First-principles data

formula & space group & method & remark & formation energy per atom [eV/atom] & observed \\
\hline
FeCo2NiB2 & Cm & PBEsol & - & -0.3 & - \\
triiron carbide & R-3c, No. 167 & PET-OMat-S (machine-learned potential) & - & 0.0 & Fe3C (cementite, Pnma): formation enthalpy = 21 kJ/mol \\
B2 ScAg & Pm-3m, No. 221 & PBE & - & -0.3 & formation enthalpy = -52.5 kJ/mol \\
ordered WGe$_{0.5}$Si$_{1.5}$ & Amm2, No. 38 & r²SCAN & - & -0.2 & - \\
calcium tin oxide & R-3, No. 148 & PBEsol & - & -2.4 & - \\
wurtzite aluminium arsenide & P6$_3$mc, No. 186 & r²SCAN & doubtful: it includes the strain energy of another functional's geometry & -0.6 & AlAs (cubic, F-43m): formation enthalpy = -116.3 kJ/mol, or -0.6027 eV/atom (298 K) \\
AgBi$_2$S$_3$Br & P2$_1$/m, No. 11 & SevenNet-l3i5 (machine-learned potential) & - & -0.4 & - \\
Ta$_5$NbC$_3$ & Cm, No. 8 & PBE & - & -0.6 & - \\
ZrPtGe$_2$ & Pmn2$_1$, No. 31 & PBE & - & -0.6 & - \\
Ga2PSb & P3m1 & PBEsol & - & -0.2 & - \\
NbMoGe$_4$ & Pmc2$_1$, No. 26 & PET-MAD-S 1.6 (machine-learned potential) & - & -0.2 & - \\
LuBiV2O8 & I-4 & AM05 & doubtful: it includes the strain energy of another functional's geometry & -2.5 & - \\
Hf2S3Se & Cm & r2SCAN+rVV10 & doubtful: it includes the strain energy of another functional's geometry & -1.8 & - \\
WSnS$_4$ & Imma, No. 74 & PET-OMAD-S (machine-learned potential) & - & -0.5 & - \\
PtNiCu2 & Pmm2 & PBE & doubtful: it includes the strain energy of another functional's geometry & 0.0 & - \\
Zn$_3$Ti$_2$Ge$_3$ & C2/m, No. 12 & PBE & doubtful: it includes the strain energy of another functional's geometry & -0.2 & - \\